Zr2Ti2Ag in Cmmm by optB88-vdW => near-Fermi-level density of states (DOS, window half-width ≈ 0.2 eV) 1.147 states/eV per atom
Sr2CuInO3S in P4/nmm by HSE06 hybrid DFT => theoretical direct band gap 2.007 eV, median energy of optical excitations 8.165 eV; vs experiment: band gap 2.29 eV (powder, diffuse reflectance)